PBE+D3(BJ) gives NbOI2 in C2 ([001] axis strained by -3%, remaining dimensions unchanged) an avg. NN distance r_NN of 2.334 Å, a minimum first-shell coordination distance d_min of Nb of 1.853 Å and a distance from niobium to the furthest atom in its first coordination sphere of 2.040 Å.
PW91 predicts that MoTaW2 in P4/mmm has an atomic volume of 16 Å^3/atom.
PET-OMAD-S (machine-learned potential) predicts that WMoO6 in Imma ((100) plane strained biaxially by -0.5%) has an atomic volume of 14 Å^3/atom.
DFT-PBEsol gives TiSn3S8 in R-3m (-1% uniaxial strain along [1-100]) an atomic volume of 22 Å^3/atom.
When unstrained MoN (P63mc) is measured, the volume is 10.01 Å³/atom (diffraction). PET-OMat-S (machine-learned potential) predicts that NiAs-type MoN ((10-10) plane strained biaxially by -0.8%) has an atomic volume of 10 Å^3/atom.
optB88-vdW predicts that a free-standing 2D crystal of SnPtSe4 has an ionization potential of 5.8 eV.
DFT-PBEsol gives LiRuIn2 in Fm-3m ((110) plane strained biaxially by +4.5%) an electronic DOS in a window of about ±0.2 eV centered on the Fermi energy of 0.522 states/eV per atom, a mean magnitude of the group velocity on the Fermi surface of 6.091 10⁵ m/s, a strain energy of 37.58 meV/atom and a mean biaxial stress (tension positive) of 7.387 GPa.
DFT-PBEsol gives Nb2CrSi6 in C222 a mass density of 5.535 g cm⁻³, an avg. NN distance r_NN of 2.501 Å, a lattice parameter a of 4.625 Å, a cell length b of 8.162 Å, a c-axis length of 6.459 Å and a Cr-site bond length averaged over the 10 nearest neighbours of 2.612 Å.
In experiments on unstrained AlCu (C2/m), the volume is 14.03 Å³/atom (diffraction). DFT-r2SCAN gives AlCu in P4/mmm ((110) plane strained biaxially by -2%) an atomic volume of 13 Å^3/atom.
DFT (LDA) gives Be2Hf2AlSb in P-6m2 (+1.6% (0001) biaxial strain, out-of-plane dimension fixed) an avg. NN distance r_NN of 2.483 Å, a minimum first-shell coordination distance d_min of Hf of 2.856 Å and a distance from hafnium to the furthest atom in its first coordination sphere of 2.941 Å.
DFT-r2SCAN gives Fe7Ru in P-6m2 (at 8 GPa) (remark: doubtful) an atomic volume of 10 Å^3/atom.
DFT-PBE gives VO2(R) an electronic DOS in a window of about ±0.4 eV centered on the Fermi energy of 0.545 states/eV per atom, a spin polarization near the Fermi level of 85.41 % and a maximum local spin moment of 1.051 Bohr magnetons.
DFT-PBEsol predicts that Pb4SeTe3 in C2/m has an atomic volume of 32 Å^3/atom.
PW91 gives HfTiSi4 in Amm2 (+3% (001) biaxial strain, out-of-plane dimension fixed) a calculated E_gap of 0.0 eV.
MS2 predicts that TiMoSi2 in Pmm2 (remark: doubtful: it includes the strain energy of another functional's geometry) has a heat of formation of -0.3 eV per atom.
PW91 predicts that Sc2GaAl3N6 in P3m1 has an average electron effective mass of 0.50 m0.
DFT-r2SCAN gives Ta2NbV3N6 in P-6 (+2% biaxial strain in the (0001) plane) (remark: doubtful: the average over energy may be far from the value at the Fermi level itself, and can even change the other way) an electronic DOS in a window of about ±0.4 eV centered on the Fermi energy of 0.216 states/eV per atom.
DFT-r2SCAN predicts that WNbSi2 in Immm (on the lattice of TiNbSi2) has an electronic DOS in a window of about ±0.2 eV centered on the Fermi energy of 0.556 states/eV per atom and a mean magnitude of the group velocity on the Fermi surface of 7.129 10⁵ m/s.
DFT-PBE predicts that SnGeSe4 in I-4 (+1.5% biaxial strain in the (001) plane) has a harmonic average of the effective mass of holes over crystal directions of 0.520 m0, a strain energy of 0.382 meV/atom and a mean biaxial stress (tension positive) of 0.155 GPa.
GW (G₀W₀@PBE) gives GaAl2PAs2 in P3m1 (at 1.5 GPa) a calculated direct band gap of 2.447 eV.
PBE+U gives BaTi2V2O9 in Pmmn a heat of formation of -3.0 eV per atom.
PET-OMat-S (machine-learned potential) gives CuSbTe2 in R-3m a lowest optical phonon frequency at Γ (imaginary shown as negative) of 29.54 cm-1.
DFT-PBEsol predicts that Zr2N2O in I4/mmm has an elastic Debye temperature θ_D of 388.8 K.
DFT-HSE06 gives a sheet of SnS (+3.2% uniaxial strain along a shortest lattice vector) (remark: doubtful: the k-points may have missed a band edge, or a crossing of bands) a calculated direct band gap of 1.792 eV.